{"formula": "monoclinic AgNCO", "sg": "P2_1/m", "xc": "rVV10", "mean atomic volume [A^3/atom]": 14.9, "measured": "volume 14.89 Å³/atom (diffraction)"}
{"formula": "orthorhombic CuPS", "sg": "Pnma", "xc": "r²SCAN", "mean atomic volume [A^3/atom]": 17.3}
{"formula": "monoclinic Y2Sc3N5", "sg": "C2/m", "xc": "r²SCAN", "mean atomic volume [A^3/atom]": 12.7}
{"formula": "rhombohedral CsAuF6", "sg": "R-3", "case": "(10-10)-plane biaxial strain: -1%", "xc": "SevenNet-l3i5 (machine-learned potential)", "mean atomic volume [A^3/atom]": 19.1}
{"formula": "orthorhombic TaWNiCu", "sg": "Pmmm", "xc": "HSE", "mean atomic volume [A^3/atom]": 13.9}
{"formula": "HgSiF6", "sg": "R-3", "xc": "r2SCAN+D4+SOC", "mean atomic volume [A^3/atom]": 12.2}
{"formula": "cubic ordered CdS0.25Se0.75", "sg": "P-43m", "xc": "GGA-PBEsol", "mean atomic volume [A^3/atom]": 27.3}
{"formula": "trigonal Mg2Zn4Se5Te", "sg": "P3", "xc": "r2SCAN+SOC", "mean atomic volume [A^3/atom]": 24.9}